Computed values

[rev-vdW-DF2] hexagonal Ti2GaN (space group P63/mmc): compression modulus = 164 GPa [lab value: bulk modulus = 189 GPa (anvil cell compression)]
[r²SCAN+D3] GaN: compression modulus = 201 GPa [lab value: bulk modulus = 200 GPa (recommended rounded value)]
[vdW-DF2] antifluorite Be2B (space group Fm-3m): compression modulus = 144 GPa [lab value: bulk modulus = 152 GPa (ceramic, contains BeO and BeB2 impurities, some porosity)]
[RPBE] cubic TlMnCl3: compression modulus = 27 GPa
[HSE06, Reuss's bound, as under hydrostatic pressure] orthorhombic Al2W3O12: compression modulus = 66 GPa
[revPBE] Ti3GeC2 (space group P63/mmc): compression modulus = 168 GPa [lab value: bulk modulus = 169 GPa (sound velocities)]
[revPBE] alpha-AlO(OH): compression modulus = 128 GPa [lab value: bulk modulus = 145.3 GPa (ultrasonics by Haussühl)]
[LAK] pyrite-type PtSb2 (space group Pa-3): compression modulus = 92 GPa
[optB86b-vdW] KCl: compression modulus = 20 GPa [lab value: bulk modulus = 18 GPa (cubic, polycrystal, 293 K)]
[revPBE] layered perovskite Sr2RuO4 (space group I4/mmm): compression modulus = 122 GPa
[BLYP, Reuss's bound, as under hydrostatic pressure] alpha-BeH2: compression modulus = 17 GPa
[DFT-PBEsol] bcc Na: compression modulus = 8 GPa [lab value: bulk modulus = 6.42 GPa]
[BEEF-vdW] NaCl-type LiI: compression modulus = 20 GPa [lab value: bulk modulus = 16.84 GPa (NaCl structure, Murnaghan fit to 45 kbar, piston displacement compression)]
[RPA] rocksalt MgS, on the r2SCAN structure: compression modulus = 83 GPa [lab value: bulk modulus = 78.9 GPa]
[AFQMC, under hydrostatic pressure] BN (space group F-43m), on the r2SCAN structure (remark: in a supercell of 8 atoms, carried to the infinite crystal by the RPA): compression modulus = 390 GPa [lab value: bulk modulus = 387 GPa (cubic)]
[B3LYP] rocksalt SnTe: compression modulus = 37 GPa [lab value: bulk modulus = 42 GPa (rock-salt)]
[revPBE+D3] NbN (space group Fm-3m): compression modulus = 335 GPa [lab value: bulk modulus = 292 GPa (single crystal, from measured single-crystal elastic constants)]
[rVV10] zincblende BeTe: compression modulus = 56 GPa [lab value: bulk modulus = 66.8 GPa]
[rVV10, Reuss's bound, as under hydrostatic pressure] spherocobaltite (CoCO3): compression modulus = 122 GPa [lab value: bulk modulus = 125 GPa (calcite structure, powder, 300 K, high-pressure energy-dispersive XRD)]
[r²SCAN+rVV10] rocksalt CaTe (space group Fm-3m): compression modulus = 42 GPa [lab value: bulk modulus = 42 GPa (rock-salt)]
[PBEsol, Reuss's bound at 300 K, on the crystal relaxed again in that] AlB2-type HfB2 (space group P6/mmm): compression modulus = 253 GPa [lab value: bulk modulus = 210 GPa (298 K, derived from measured Young's and shear moduli; common value for TiB2, ZrB2 and HfB2)]
[SCAN] orthorhombic Ca2CuO3 (space group Immm): compression modulus = 127 GPa
[vdW-DF2] cubic CoPt3 (space group Pm-3m): compression modulus = 155 GPa
[r²SCAN+D3] CuAl2-type Zr2Ni: compression modulus = 127 GPa [lab value: bulk modulus = 119 GPa (CuAl2 (C16) type, extrapolated to 0 K)]